DFT results

Pt₃Ga₇ [Im-3m], (2 1 1) slab by r²SCAN -> surface energy per unit area 1.06 J m-2
Heusler AgAuZn₂ by r²SCAN -> intrinsic resistivity at 300 K 6.5 μΩ·cm
calcium perrhenate [I-4], temperature: 300 by Boltzmann equation in PET-MAD, on a structure that the potential relaxed and DFT didn't -> off-diagonal share of the lattice thermal conductivity at room temperature in an MLIP-based BTE calculation 19.23 %, 4ph share of the total scattering rate of heat-carrying phonons at room temperature (phonon BTE with an ML potential) 12.3 %, cutoff MFP giving half of the total lattice thermal conductivity at room temperature by the BTE with a machine-learned force field 10.8 nm, a-axis lattice thermal conductivity at room temperature (BTE, machine-learned potential) 1.15 W/mK, phononic thermal conductivity κph parallel to the crystallographic b axis at room temperature from the BTE with a machine learning potential (MLP) 1.15 W/mK, phonon thermal conductivity along the c axis at room temperature from the BTE with an ML potential 1.23 W/mK
metaboric acid [Cc] by r²SCAN, of the electrons alone, at long wavelengths -> linear birefringence 0.079, refractive index n 1.655; vs experimental value: HBO2 (phase not stated): refractive index 1.62 (at 589 nm)
beryllium iodide [Pna2₁] by r²SCAN -> theoretical E_gap 4.55 eV
Zn2W3O8 [P63mc], temperature: 300 by r²SCAN -> κph ∥ c (300 K, BTE, r2SCAN) 6.97 W/mK
MgGa₂GeN₄ [I-42m], (1 0 3) slab by r²SCAN -> surface energy per unit area 2.34 J m-2
YbNiC₂ [Amm2] by GGA-PBEsol (remark: the magnetic order is undecided) -> total magnetic moment per atom 0.03 μ_B/atom
K₂PrSbS₄ [P2/c], (1 0 1) slab by r²SCAN+rVV10 -> surface energy per unit area 0.40 J m-2
Sc2SeS [P-6m2] by r²SCAN -> V/N 19.3 Å³ per atom
Ag2Sn2Si3P6 [I-42m] by r²SCAN -> crystallographic density Dx 4.40 g/cc, energy relative to the most stable decomposition products 11 meV per atom, cohesion energy 3.73 eV/atom
Cu₂MoO₄ [P2/c], temperature: 900, bands: hse06, carriers: holes, doping: 19 by perturbation theory (r²SCAN+U) -> high-frequency dielectric constant ε∞ used in the AMSET calculation 7.6
Mg16Cr3S19 [R-3m] by r²SCAN -> V/N 17.3 Å³ per atom
CuAu-I ordered InGaAs2 [P-4m2], temperature: 300 by r²SCAN+rVV10 -> κph ∥ c (300 K, BTE, r2SCAN) 19.14 W/mK; vs experimental value: In0.5Ga0.5As (alloy, F-43m): thermal conductivity 0.05 W/(cm K) (polycrystal, lattice part, minimum of the alloy series)
Co2Al4O9 [P-3c1] by r²SCAN -> G-modulus 166 GPa, E 412 GPa
Mg₂ZrTa₂O₉ [R-3c] by HSE -> theoretical E_gap 5.63 eV
Ga₂AlO₄ [C2/m], temperature: 300 by r²SCAN -> κph ∥ c (300 K, BTE, r2SCAN) 9.68 W/mK
YBiTe3 [Fddd], temperature: 300 by r²SCAN -> phonon thermal conductivity κph in the direction where it is highest, from the Boltzmann equation with r2SCAN at room temperature 1.57 W/mK, r2SCAN-BTE orientationally averaged lattice thermal conductivity at room temperature in the isotopically pure limit 1.30 W/mK, 4-phonon to total scattering rate ratio for heat-carrying modes (phonon BTE, r2SCAN, 300 K) 9.2 %, MFP below which phonons contribute 50% of κ_lat at room temperature (r²SCAN, BTE) 55.1 nm, lattice contribution to the thermal conductivity along a at room temperature (Boltzmann transport, r2SCAN functional) 1.27 W/mK, lattice thermal conductivity along the b axis at room temperature (BTE, r2SCAN) 1.57 W/mK
TiV₂W [Fm-3m], (3 3 1) slab by r²SCAN -> surface energy per unit area 2.54 J m-2
Ta4C3N [Pm-3m] by r²SCAN -> enthalpy of formation -0.77 eV/atom
Gd₃ScO [Pm-3m] by r²SCAN -> V/N 23.8 Å³ per atom
half-Heusler TiCoSb [F-43m] by r²SCAN -> lattice contribution to the thermal conductivity along a at room temperature (Boltzmann transport, r2SCAN functional) 24.97 W/mK, lattice thermal conductivity along the b axis at room temperature (BTE, r2SCAN) 24.97 W/mK, κph ∥ c (300 K, BTE, r2SCAN) 24.97 W/mK, MFP below which phonons contribute 50% of κ_lat at room temperature (r²SCAN, BTE) 88.6 nm, r2SCAN-BTE orientationally averaged lattice thermal conductivity at room temperature in the isotopically pure limit 25.54 W/mK, 4-phonon to total scattering rate ratio for heat-carrying modes (phonon BTE, r2SCAN, 300 K) 3.0 %; vs experimental value: thermal conductivity 19 W/(m K) (polycrystal, 295 K), thermal conductivity 12 W/(m K) (300 K)
Mg₂ZrSnO₆ [R3] by DD-r²SCANH with spin-orbit coupling -> theoretical E_gap 6.49 eV
Pt₂IrTeSe₅ [Cm] by r²SCAN -> G-modulus 32 GPa, E 80 GPa
YB [R-3m] by r²SCAN -> r2SCAN Fermi-surface spread of the superconducting gap Δk, including any spin-orbit correction 88 %, clean-limit London penetration depth (r2SCAN, with any spin-orbit correction) 61 nm, coherence length ξ of the defect-free superconductor from r2SCAN, with any correction for spin-orbit interaction 68 nm, λ⟨ω²⟩ (r2SCAN, with any SOC correction) 552 meV², logarithmic average phonon frequency ω_log in r2SCAN, including any spin-orbit correction 19.8 meV
Zr₅N₄ [I4/m] by anisotropic Eliashberg theory in r²SCAN -> Tc within anisotropic Migdal-Eliashberg theory at the r2SCAN level 13.4 K
ScIr2O6 [P-31m] by r²SCAN, for the best-conducting or the mean polarisation -> ħω_p of the lowest plasmon (most conductive polarisation or polarisation average) 1.55 eV
Ag₆Cd₃Sb₄Se₉S₃ [R3], temperature: 300 by Boltzmann equation in r²SCAN -> r2SCAN direction-averaged lattice thermal conductivity κL at room temperature 0.35 W/mK, 300 K lattice thermal conductivity (LTC) in the lowest-κ direction from r2SCAN Boltzmann transport calculations 0.34 W/mK, lattice thermal conductivity anisotropy ratio κ_max/κ_min at room temperature (BTE, r2SCAN) 1.06, mean relative spectral width of the phonon modes at room temperature from Boltzmann transport theory at the r²SCAN level 6.96 %, coherence fraction κC/(κP + κC) at room temperature from r2SCAN BTE calculations 39.68 %
scandium borate [P2₁/c], (0 0 1) slab by r²SCAN -> surface energy per unit area 1.11 J m-2
IrPtSb3 [R-3] by r²SCAN -> G-modulus 47 GPa, E 124 GPa
θ-alumina, temperature: 300 by r²SCAN -> phonon thermal conductivity κph in the direction where it is highest, from the Boltzmann equation with r2SCAN at room temperature 49.72 W/mK, r2SCAN-BTE orientationally averaged lattice thermal conductivity at room temperature in the isotopically pure limit 37.99 W/mK, 4-phonon to total scattering rate ratio for heat-carrying modes (phonon BTE, r2SCAN, 300 K) 3.2 %, MFP below which phonons contribute 50% of κ_lat at room temperature (r²SCAN, BTE) 51.9 nm, lattice contribution to the thermal conductivity along a at room temperature (Boltzmann transport, r2SCAN functional) 28.30 W/mK, lattice thermal conductivity along the b axis at room temperature (BTE, r2SCAN) 49.72 W/mK; vs experimental value: Al2O3 (corundum, R-3c): thermal conductivity 0.3 W/(cm K) (in the basal plane, 298 K)
nickel metasilicate [R-3], temperature: 300, grain: 20 by r²SCAN+U (remark: without scattering by spins) -> largest principal value of the r2SCAN+U BTE lattice thermal conductivity tensor at room temperature 24.30 W/mK, average lattice thermal conductivity of the isotopically pure crystal at room temperature (BTE, r2SCAN+U) 23.87 W/mK, κph,a (300 K, r2SCAN+U BTE) 24.30 W/mK, r2SCAN+U phonon thermal conductivity in the b direction at room temperature from the Boltzmann transport equation 24.30 W/mK, lattice thermal conductivity along the c axis at room temperature (BTE, r2SCAN+U) 21.43 W/mK